DFT results

HSE06@PBE run on Li8PbO6 [R-3], +4.5% shear strain between [1-100] and [0001] finished: calculated smallest direct gap = 4.152 eV
r2SCAN run on C [Fd-3m] finished: G_Hill = 548.6 GPa, modulus of elasticity (Hill average) = 1175 GPa, C11 = 1115 GPa, C12 = 126.0 GPa, C44 = 588.0 GPa; vs measured: shear modulus 536 GPa (diamond, isotropic-solid value), Young's modulus 1200 GPa (diamond, 298 K), C11 1076 GPa (diamond, single crystal, 293 K, ultrasonic), C12 124 GPa (cubic, single crystal), C44 577 GPa (cubic, single crystal)
PBEsol run on TiSiC2 [P63mc] finished: volume = 11.5 Å³ per atom
PET-OMat-S (machine-learned potential) run on ordered In0.5Al0.5P [P-4m2] finished: volume = 23.4 Å³ per atom
PBE run on rutile-type ZnF2, +1.6% biaxial strain in the (001) plane finished: lattice constant a = 4.880 Å, cell length c = 3.141 Å, D_calc = 4.590 g/cc, mean nearest-neighbour distance = 2.068 Å, shortest F nearest-neighbour distance = 2.068 Å, first-shell F bond distance (max.) = 2.105 Å; vs measured: unstrained ZnF2 (rutile, P42/mnm): a = 4.72, c = 3.14 Å, density 4.95 g/cm³ (296 K, X-ray density)
PBEsol run on Li3LaBi2 [P-3m1], -2% biaxial strain in the (0001) plane finished: lattice constant a = 4.593 Å, cell length c = 7.539 Å, D_calc = 6.965 g/cc, mean nearest-neighbour distance = 2.863 Å, shortest La nearest-neighbour distance = 3.285 Å, first-shell La bond distance (max.) = 3.784 Å; vs measured: unstrained Li3LaBi2 (P-3m1): a = 4.701, c = 7.543 Å (200 K, diffraction)
PBE run on tetragonal perovskite BaTiO3, +1.6% uniaxial strain along [001] (remark: without LO-TO splitting) finished: top zone-centre optical mode = 594 cm-1; vs measured: unstrained BaTiO3 (tetragonal perovskite, P4mm): highest zone-centre phonon 520 cm⁻¹ (powder, 300 K, Raman spectroscopy)
PBE run on LaTaO4 [P-4m2], on the lattice of YTaO4 finished: calculated smallest direct gap = 2.066 eV
PBE run on MgCoAu [Amm2], at 5 GPa finished: calculated band-gap energy = 0.00 eV
PBEsol run on TiGe3O8 [C2/m], +2% biaxial strain in the (010) plane, other dimensions held finished: average electron effective mass = 1.12 m_e
r2SCAN run on Al2NP [R3m], -0.8% uniaxial strain along [1-100] finished: total energy per atom referenced to zero strain = 0.511 meV atom⁻¹, stress along the uniaxial loading direction (positive for tension) = -1.393 GPa
vdW-DF-cx+U run on TiCrO2Br2 [Pmm2] finished: electronic density of states near the Fermi level (within about 0.2 eV) = 0.640 states/eV per atom, electron spin polarization in an energy window around EF = 100 %, largest local spin magnetic moment μ_spin = 3.190 μB
PET-MAD-S 1.6 (machine-learned potential) run on NbAl5 [P6322] finished: volume = 16.0 Å³ per atom
optB86b-vdW run on GeGa2Te4 [R-3m], +1.5% uniaxial strain along [0001] finished: calculated band-gap energy = 0.00 eV
PBE run on Fe3C2 [Pnma] finished: electronic density of states near the Fermi level (within about 0.4 eV) = 0.737 states/eV per atom, electron spin polarization in an energy window around EF = -21.86 %, largest local spin magnetic moment μ_spin = 1.731 μB
PBEsol run on fcc Ir [Fm-3m] finished: C44 = 280.0 GPa; vs measured: C44 256 GPa (fcc, 298 K)
PBEsol run on Ta2NbN3 [Imm2], Imm2 order with 50% unlike pairs finished: volume = 10.7 Å³ per atom
SevenNet-l3i5+D3(BJ) (machine-learned potential) run on Bi2Sb2Se3Te3 [R3m], -1% uniaxial strain along [1-100] finished: volume = 29.6 Å³ per atom
PBEsol run on α-Ga2O3 [R-3c], +1.2% uniaxial strain along [11-20] finished: calculated smallest direct gap = 2.877 eV; vs measured: unstrained Ga2O3 (α (corundum), R-3c): smallest direct gap 5.3 eV
PW91+U run on CsTiOSe [Pmm2] finished: largest local spin magnetic moment μ_spin = 0.846 μB
WC run on ordered Hf0.5Zr0.5Si [P21/m], +1% biaxial strain in the (001) plane finished: electronic density of states near the Fermi level (within about 0.2 eV) = 0.236 states/eV per atom, total energy per atom referenced to zero strain = 3.048 meV atom⁻¹, ⟨σ∥⟩ (tension positive) = 2.810 GPa
PET-OMAD-S+D3(BJ) (machine-learned potential) run on InGaSeTe [R3m], +1.5% biaxial strain in the (0001) plane finished: frequency of the lowest Γ-point optical mode (negative values denote imaginary frequencies) = 41.29 cm-1
PBE+rVV10L run on YAlInN3 [P3m1] finished: average electron effective mass = 0.43 m_e
PBEsol run on cubic SrF2 [Fm-3m], +2% biaxial strain in the (110) plane finished: D_calc = 4.252 g/cc, mean nearest-neighbour distance = 2.497 Å, shortest F nearest-neighbour distance = 2.497 Å, first-shell F bond distance (max.) = 2.537 Å, εzz (z normal to the (110) plane) = -1.675 %; vs measured: unstrained SrF2 (Fm-3m): density 4.24 g/cm³ (theoretical full density)